aluminum nitride (-2.4% biaxial strain parallel to (101̄0), zero out-of-plane strain) was studied in r²SCAN+D3(BJ), where its harmonic mean of the directional hole effective masses equals 0.703 m_e, its strain energy equals 19.55 meV/atom and its average in-plane stress (tensile positive) equals -13.24 GPa.
Within PBEsol, LuLaRu₆Si₄ (P6/mmm) (under biaxial strain of -2% in the (0001) plane) is found to have a V/N of 15.6 Å³/atom.
InAl2Sb2As (Imm2) was studied in PET-OMAD-S (machine-learned potential), where its ΔE_f equals -0.16 eV/atom.
TaNbV₂O₁₀ (Pm) (under biaxial strain of +2.4% in the (100) plane) was studied in r²SCAN (remark: without LO-TO splitting), where its highest Γ-point phonon frequency equals 953 cm^-1.
Within PBE, Li₂RhAl (F4̄3m) (uniaxial [110] strain of +3.6%, laterally clamped) is found to have a N(E) within ~0.2 eV of E_F of 0.344 states/eV per atom and a ⟨v_F⟩ of 7.514 10⁵ m/s.
GeHf₂O₆ (C2) was studied in PBE, where its mean distance d_avg of the 4 nearest atoms from the Hf site equals 1.955 angstrom.
Within MACE-MPA-0 (machine-learned potential), Ni2InAl3 (Fmm2) is found to have a V/N of 15.1 Å³/atom.
Hf3Si3N8 (C2) was studied in MACE-MPA-0 (machine-learned potential) (remark: without LO-TO splitting), where its highest Γ-point phonon frequency equals 856 cm^-1.
ZrHf₂Si₂Ge (Cmmm) (under an applied pressure of 15 GPa) was studied in PET-MAD-S 1.6 (machine-learned potential), where its V/N equals 15.9 Å³/atom.
γ-lanthanum was studied in PW91, where its N(E) within ~0.2 eV of E_F equals 2.808 states/eV per atom and its ⟨v_F⟩ equals 3.115 10⁵ m/s.
Sn₅SSeTe₃ (I4mm) (keeping the Pb₅SSeTe₃ lattice) was studied in HSE06, where its theoretical direct band gap equals 0.551 eV.
SnPtTe4 (P2/m) (+2% uniaxial strain along [010]) was studied in rev-vdW-DF2, where its theoretical band gap equals 0.00 eV.
Within r²SCAN, magnesium oxide (P4₂/mnm) is found to have a theoretical band gap of 4.12 eV. Experimentally, MgO (Fm-3m) has a band gap of 7.8 eV (direct).
PTaO₄ (Cmmm) was studied in PBE, where its compression modulus equals 93 GPa.
Co₃In₂Bi₂ (C2/m) was studied in LDA, where its theoretical band gap equals 0.00 eV.
Sn5Ge3O8 (Cm) was studied in LDA, where its harmonic mean of the directional hole effective masses equals 1.319 m_e.
Zr₂W₂C₃ (R3m) (under biaxial strain of +0.5% in the (0001) plane) was studied in PBEsol, where its N(E) within ~0.2 eV of E_F equals 0.449 states/eV per atom, its strain energy equals 0.907 meV/atom and its average in-plane stress (tensile positive) equals 2.221 GPa.
Within GFN1-xTB (tight binding), SiSn (P3m1) is found to have a V/N of 27.4 Å³/atom.
Within PBEsol, PbTiO₂S (P4/mmm) (under an applied pressure of 2.5 GPa) (remark: without LO-TO splitting) is found to have a highest Γ-point phonon frequency of 399 cm^-1.
LiAuSe (P63/mmc) was studied in BLYP, where its lowest q = 0 optical phonon frequency ν_opt (minus sign if imaginary) equals -127.4 cm^-1.
Within PBE+D3(BJ), A-type lutetium oxide (P3̄m1) is found to have a theoretical band gap of 4.12 eV. Experiment gives Lu2O3 (cubic, Ia-3) a band gap of 5.8 eV.
Within PET-OMAD-S (machine-learned potential), IGZO (R3m) (under biaxial strain of -0.75% in the (0001) plane) is found to have a V/N of 11.6 Å³/atom.
Within r²SCAN, CsKCl₂ (Cmcm) is found to have a V/N of 35.9 Å³/atom.
Within HSE06@PBE, GaAl₃O₆ (R3) (under biaxial strain of -0.75% in the (0001) plane) is found to have a theoretical direct band gap of 7.255 eV. Measurements on GaAl3O6 (alloy, R-3c) find a band gap of 7.88 eV (film, XPS energy-loss onset).